Calculated properties

When a thin (10-10)-oriented layer of Zr3Mn3Ge2Si (≈11-Å-thick layer with the outermost Ge substituted by Sn, indices in the ordered crystal's lattice basis) is calculated with r2SCAN, the density of states within about 0.2 eV of the Fermi energy is 0.620 states/eV per atom, the spin polarization P close to the Fermi level is -12.88 % and the highest spin magnetic moment among all atomic sites is 3.191 μ_B.

We ran PBEsol on Pb substituting for Sb (Pb_{Sb}) (4-fold site) in BaPd2Sb2 (space group P4/nmm, No. 129) (1 out of 12) (remark: doubtful: it relaxed to a cell whose proportions differ from the given one's by over 8%) and found that its substitution energy is 0.56 eV.

When a Hg2ZnS3(100) slab (space group Cmc21, No. 36) (film thickness 18.1 Å) is calculated with PBEsol, the electron affinity (EA) is 4.90 eV.

We ran PBEsol on WPtAu (space group P4/nmm, No. 129) and found that its density of states within about 0.2 eV of the Fermi energy is 0.433 states/eV per atom.

When Sb substituting for Zn (Sb_{Zn}) in ZnIn3AsTe4 (space group P1, No. 1) (1 out of 4) is calculated with LDA (remark: doubtful: it includes the strain energy of another functional's geometry), the substitution energy is 2.23 eV.

When ScHf6N8 (space group Fm-3m, No. 225) is calculated with r2SCAN, the lattice parameter a is 8.970 Å.

Measurements on Mg2V2O7 (P-1) find a volume of 12.13 Å³/atom (diffraction). We ran r2SCAN on Mg2V2O7 (space group C2/m) and found that its average volume per atom is 12.0 Å³ per atom.

We ran HISS on a NbW2Ge2Si4(110) slab (space group I4mm, No. 107) (film thickness 6.9 Å) and found that its theoretical Eg is 0.00 eV.

When Se substituting for P (Se_{P}) (site 2 of 2) in In3PSb2 (space group P3m1, No. 156) (1 out of 6) is calculated with HSE06, the theoretical HOMO-LUMO energy gap ΔEHL is 0.000 eV.

When IrF3 (space group R-3c) is calculated with HSE06, the theoretical minimum vertical band gap is 3.335 eV.

We ran SevenNet-0 (machine-learned potential) on Sc2CoSiGe (space group C2/m) and found that its Debye temperature from elastic constants is 356.3 K.

When Sb substituting for Pb (Sb_{Pb}) (site 1 of 4) in Pb4S3Te (space group Pm, No. 6) (1 out of 16) is calculated with HSE06, the theoretical largest spacing between adjacent energy levels near the Fermi level is 0.535 eV and the theoretical HOMO-LUMO energy gap ΔEHL is 0.000 eV.

We ran r²SCAN+D3(BJ)-ATM on Ti substituting for Sc (Ti_{Sc}) (site 1 of 3) in ScAlN2 (space group P4mm, No. 99) (1 out of 12) and found that its substitution energy is 0.38 eV.

We ran r2SCAN on SrIrNi (space group Imma, No. 74) and found that its lattice parameter a is 5.259 Å, its b-axis length is 5.364 Å and its lattice constant c is 7.572 Å.

When YCrPt6 (space group P4/mmm, No. 123) is calculated with vdW-DF-cx, the density of states within about 0.4 eV of the Fermi energy is 1.002 states/eV per atom, the spin polarization P close to the Fermi level is 41.13 % and the highest spin magnetic moment among all atomic sites is 2.727 μ_B.

We ran HSE06 on Hg substituting for Na in juangodoyite Na2CuC2O6 (space group P21/c) (1 in 8) and found that its theoretical HOMO-LUMO energy gap ΔEHL is 0.070 eV, its net μ_spin per cell is 3 μ_B and its highest spin magnetic moment among all atomic sites is 0.741 μ_B.

When the (110) surface of Y5Ir4In (space group P4/mmm) (9.4 Å film) is calculated with N12 (remark: doubtful: it includes the strain energy of another functional's geometry), the surface formation energy is 1.37 J/m².

We ran HSE06 on a neutral vacancy on the Ag sublattice (V_{Ag}) in Ca2RuAgO6 (space group R3, No. 146) (40 atoms/cell) (remark: doubtful: the cell isn't fully relaxed) and found that its theoretical largest spacing between adjacent energy levels near the Fermi level is 1.187 eV, its theoretical HOMO-LUMO energy gap ΔEHL is 1.187 eV, its net μ_spin per cell is 3 μ_B and its highest spin magnetic moment among all atomic sites is 1.541 μ_B.

When S substituting for Se (S_{Se}) (site 3 of 8) in Zr2SnPtSe8 (space group P3m1, No. 156) (1 out of 32) is calculated with HSE06+D3(BJ), the theoretical largest spacing between adjacent energy levels near the Fermi level is 0.209 eV and the theoretical HOMO-LUMO energy gap ΔEHL is 0.209 eV.

We ran HSE06 on a neutral vacancy on the Cl sublattice (V_{Cl}) in a sheet of cobalt(III) chloride (supercell of 32 atoms, under chlorine-rich conditions) (remark: doubtful: the cell may not be fully relaxed) and found that its energy of formation is 0.94 eV.

We ran SCAN+rVV10 on Al substituting for Si (Al_{Si}) in Mg2Pd3Si (space group R-3m, No. 166) (1 out of 4) and found that its density of states within about 0.4 eV of the Fermi energy is 0.266 states/eV per atom.

When a nanosheet of HfZrTaS6 (space group P312, No. 149) (layer number N = 1) is calculated with r²SCAN+D3(BJ), the average distance from each atom to its closest neighbor is 2.492 Å, the geometric thickness (center to center of the outermost atoms) is 2.951 Å and the lattice parameter a is 6.148 Å.

We ran HSE06 on neutral antisite Al on the Ga sublattice (Al_{Ga}) in GaAl7P8 (space group P3m1, No. 156) (supercell size: 64 atoms, reference: pure elements) (remark: doubtful: it includes the strain energy of another functional's geometry) and found that its energy of formation is -0.44 eV.

When Be15FeCu16 (space group Fm-3m, No. 225) is calculated with LDA, the density of states within about 0.4 eV of the Fermi energy is 0.329 states/eV per atom, the spin polarization P close to the Fermi level is -20.60 % and the highest spin magnetic moment among all atomic sites is 1.402 μ_B.